Computed values

Compound; Symmetry; System; measured; Theory; Remark; Result
TiZrC₂; Pmmn; (010) surface plane, 6.8 Å film; -; PBEsol; -; work function 4.2 eV
zinc blende gallium phosphide; -; sulfur incorporated on the phosphorus sublattice (SP), 1 in 16; -; WC; doubtful: it includes the strain energy of another functional's geometry; substitution energy 0.6 eV
Cu₅Ni₅Ce₂; Amm2; -; -; PBE; -; "density 8.501 g/cm³; mean distance to the nearest neighbour 2.531 Å; lattice constant a 8.147 Å; lattice constant b 4.950 Å; lattice constant c 8.636 Å; mean distance from Ce to its 18 nearest neighbours 3.098 Å"
copper aluminum ditelluride; I4̄2d; (110) surface plane, 8.6 Å film; -; revPBE+D3(BJ); -; ionization potential 4.9 eV
MoTaSe₄; P6̄m2; sulfur incorporated on the selenium sublattice (SSe) (next to 3 Mo), 1 in 16; -; LDA; -; density of states within about 0.4 eV of the Fermi level 0.366 states/eV per atom
W2MoSi6; C2/m; -; -; PBE; -; formation energy -0.4 eV/atom
Nb₃ZrC₂N₂; P3m1; -; -; PET-OMat-S (machine-learned potential); -; "elastic constant C44 100.6 GPa; Poisson's ratio (Hill average) 0.286; longitudinal speed of sound in a polycrystal 7.636 km/s; transverse speed of sound in a polycrystal 4.181 km/s; elastic Debye temperature 615.8 K"
Be₂GeSiAs₄; I4̄; -; -; r2SCAN; -; "lattice constant a 5.376 Å; lattice constant c 10.73 Å"
zinc-blende GaAs; F-43m; (110) surface, 6.1 Å film; surface energy 0.86 J/m² (zinc-blende, (110) face); LDA; doubtful: it includes the strain energy of another functional's geometry; surface energy 0.8 J/m2
Ge₂SSe; Pmc2₁; 2D sheet, 3 layers; -; HSE06@PBE; doubtful; electron affinity 3.2 eV
ZnMgO₂; Cm; (010) surface plane, 8.3 Å film; ZnMgO2 (alloy, P63mc): band gap 4.5 eV (film); optB88-vdW; -; calculated smallest direct gap 2.211 eV
SnSi₃C₄; P3m1; (112̄0) surface plane, 6.4 Å film; -; PBEsol; -; "mean distance to the nearest neighbour 1.852 Å; distance between the film's outermost nuclei 5.315 Å; shortest distance between two atoms 1.766 Å"
Ru2IrNi2Al5; P4mm; (110) surface, 4.2 Å film; -; PBEsol; -; surface energy 2.3 J/m2
SnGeSSe; Pm; -; -; PBEsol; -; "calculated widest gap near the Fermi level 0.570 eV; calculated gap between filled and empty levels 0.570 eV"
beta-cobalt aluminide; -; (110) surface plane, 10.0 Å film; -; r2SCAN; doubtful: it includes the strain energy of another functional's geometry; surface energy 2.5 J/m2
CdIn2SnO6; P-3m1; Hg substituting for In, 12.5% Hg; -; HSEsol; -; "calculated widest gap near the Fermi level 0.597 eV; calculated gap between filled and empty levels 0.000 eV"
GaAl5P6; Cm; -; -; PBE; -; "calculated widest gap near the Fermi level 1.848 eV; calculated gap between filled and empty levels 1.848 eV"
Sn₃Si₃N₈; Pm; -; -; r2SCAN; doubtful; hole mass (harmonic mean over directions) 2.190 m_e
In4TeSeS2; Cm; sheet, 1 layer; -; r²SCAN+rVV10; doubtful; ionization potential 6.1 eV
scheelite-type lead tungstate; -; nitrogen incorporated on the oxygen sublattice (NO), 1 in 16; -; PBEsol; -; "lattice constant a 5.427 Å; lattice constant c 11.86 Å; mean distance from the doped site to its nearest neighbour 1.839 Å; change in volume per atom -1.782 %"
Al₂GaInO₆; Cm; -; -; PBEsol; -; formation energy -2.4 eV/atom
Cd₂I₃Cl; R3̄m; 2D sheet, 1 layer; -; MS2; -; electron effective mass 0.47 m_e
theta-tantalum nitride; P6̄m2; (112̄0) surface plane, 4.4 Å film; -; PBEsol; -; density of states within about 0.2 eV of the Fermi level 1.063 states/eV per atom
wurtzite indium nitride; P6₃mc; (101̄0) surface plane, 9.2 Å film; InN (P63mc): electron affinity 5.8 eV; PBE+D3; -; electron affinity 4.7 eV
Mg₄TeSe₃; R3m; bromine incorporated on the selenium sublattice (BrSe) (site 1 of 3), under -3% of biaxial strain in the (0001) plane (on the ordered crystal's own axes), 1 in 12; -; r2SCAN; doubtful: it includes the strain energy of another functional's geometry; substitution energy 2.1 eV
Zn₃CdSe₂Te₂; Cmm2; -; -; PBE; -; volume 28 Å³/atom
theta-CuAl₂; -; -; -; PBEsol; -; density of states within about 0.2 eV of the Fermi level 0.340 states/eV per atom
Ga₃Ta₂; P4/m; -; -; PBEsol; -; lowest optical phonon at the zone centre (negative if imaginary) 89.55 cm⁻¹
tetragonal hafnium oxide; -; (100) surface plane, 7.1 Å film; -; LDA; doubtful: it includes the strain energy of another functional's geometry; surface energy 1.4 J/m2
SnGe2SiO8; P2; neutral Ge vacancy (site 2 of 2), 24-atom cell; -; mBJ; -; "net spin moment of the cell 4 μB; largest spin moment on one atom 0.786 μB"
Al₂CuAgO₄; P6̄m2; (112̄0) surface plane, 4.4 Å film; -; PBE; -; calculated smallest direct gap 0.975 eV
cubic silver oxide; -; (111) surface plane, 5.4 Å film; -; HSEsol; -; electron affinity 4.4 eV